Computed values

- Mg$_{3}$H$_{4}$O$_{5}$ [P$\bar{3}$m1, No. 164], [1$\bar{1}$00] axis strained by +2%, remaining dimensions unchanged: rev-vdW-DF2 computed smallest direct gap 3.769 eV
- NaSbSeTe, sheet, uniaxial strain ε$_{xx}$ = +1.2%, x ∥ shortest lattice vector: r2SCAN+D3(BJ) computed smallest direct gap 0.371 eV
- BaSrHfZrO$_{6}$ [F$\bar{4}$3m, No. 216], using the BaSrHfTiO$_{6}$ cell parameters: PBEsol computed smallest direct gap 3.451 eV
- HfO$_{2}$ [P4$_{2}$/nmc, No. 137], -1.6% (001) biaxial strain: GW (G₀W₀@PBE) computed smallest direct gap 6.437 eV; vs measured: unstrained HfO2 (phase not stated): smallest direct gap 5.9 eV
- La$_{2}$YLuO$_{6}$ [Pm, No. 6]: PBE computed smallest direct gap 4.106 eV
- B2 CsBr: HSE06@PBE computed smallest direct gap 5.527 eV; vs measured: band gap 7.18 eV
- La$_{2}$PbHfO$_{6}$ [R$\bar{3}$, No. 148]: HSE06@PBE computed smallest direct gap 3.786 eV
- GeSi$_{3}$ [Pmma, No. 51]: PBEsol computed smallest direct gap 0.512 eV
- K$_{2}$ZrO$_{3}$ [Pnma, No. 62], +4.5% [001]/[010] shear strain: LDA computed smallest direct gap 3.621 eV
- HfZrTi$_{2}$O$_{8}$ [Pm, No. 6], uniaxial strain ε = +2% along [001]: HSE06 computed smallest direct gap 5.060 eV
- GeSb$_{2}$S$_{4}$, sheet, uniaxial strain ε$_{yy}$ = -1.2%, y in-plane and ⊥ shortest lattice vector: rev-vdW-DF2 (remark: doubtful: the gap is so narrow that the bands may be crossed or inverted) computed smallest direct gap 0.428 eV
- TiO$_{2}$ [P3$_{2}$21, No. 154], using the SnO$_{2}$ cell parameters: LDA+U computed smallest direct gap 3.911 eV; vs measured: unstrained TiO2 (anatase, I41/amd): smallest direct gap 3.5 eV
- SnGe$_{2}$O$_{6}$ [C2, No. 5], -1.2% (001) biaxial strain: HSE06@PBE computed smallest direct gap 4.528 eV
- rutile SnO$_{2}$ [P4$_{2}$/mnm, No. 136]: PBE+D2 computed smallest direct gap 0.652 eV; vs measured: band gap 3.5 eV (rutile)
- In$_{4}$AlGa$_{3}$P$_{6}$As$_{2}$ [Pm, No. 6]: WC (remark: doubtful: the gap is so narrow that the bands may be crossed or inverted) computed smallest direct gap 0.093 eV
- BaSi$_{6}$N$_{8}$ [Imm2, No. 44], under biaxial strain of +1% in the (100) plane, other dimensions fixed: HSE06@PBE computed smallest direct gap 4.939 eV
- AlGa$_{3}$N$_{4}$ [P3m1, No. 156], uniaxial strain ε = -1.5% along [11$\bar{2}$0]: HSE06@PBE computed smallest direct gap 3.620 eV; vs measured: AlGa3N4 (alloy, P63mc): band gap 3.95 eV (film, 106 nm, 300 K, spectroscopic ellipsometry)
- WMoS$_{4}$ [P$\bar{6}$m2, No. 187]: rSCAN computed smallest direct gap 1.571 eV; vs measured: WMoS4 (alloy, P63/mmc): smallest direct gap 1.85 eV (photoluminescence)
- Ca2SnTiO6 [P4/mmm]: PBE computed smallest direct gap 2.407 eV
- Sc$_{3}$InN$_{4}$ [R$\bar{3}$m, No. 166]: PBE computed smallest direct gap 1.679 eV
- Mo$_{2}$Se$_{3}$Te [P3m1, No. 156], uniaxial strain ε = -1% along [11$\bar{2}$0]: HSE06@PBE computed smallest direct gap 1.739 eV; vs measured: Mo2Se3Te (alloy, P63/mmc): optical gap 1.42 eV (1 layer, photoluminescence peak)
- Sc$_{2}$Ge$_{2}$Te$_{5}$ [P$\bar{3}$m1, No. 164], +1.5% (0001) biaxial strain: PBE computed smallest direct gap 0.744 eV
- CdHgBr4 [P-4m2]: vdW-DF computed smallest direct gap 1.858 eV
- Hf$_{2}$TiSnS$_{8}$, sheet: HSEsol computed smallest direct gap 1.700 eV
- Pb$_{3}$SnTi$_{2}$O$_{9}$ [P4mm, No. 99]: HSE03 computed smallest direct gap 3.143 eV
- SiC [P3m1, No. 156], 1.5 GPa: HSE06@PBE computed smallest direct gap 3.923 eV; vs measured: SiC (3C, F-43m) at ambient pressure: smallest direct gap 6.0 eV (298 K)
- zincblende CuBr, under biaxial strain of +3% in the (001) plane, other dimensions fixed: HSE06 computed smallest direct gap 1.189 eV; vs measured: unstrained CuBr (zinc blende, F-43m): band gap 3.05 eV (298 K)
- 1T-HfSe$_{2}$: r2SCAN+rVV10 computed smallest direct gap 1.782 eV; vs measured: smallest direct gap 2.02 eV (1T, reflectivity)
- Mg3ZnGe2Si2N8 [P1]: HSE06@PBE computed smallest direct gap 4.779 eV
- SnSi$_{5}$C$_{6}$ [P3m1, No. 156], uniaxial strain ε = -3% along [11$\bar{2}$0]: HSE06@PBE computed smallest direct gap 3.177 eV
- SnSSe, sheet, +2% biaxial strain in its plane: PBE computed smallest direct gap 1.166 eV
- KNa$_{2}$SbI$_{6}$ [P4/m, No. 83]: PBEsol computed smallest direct gap 0.466 eV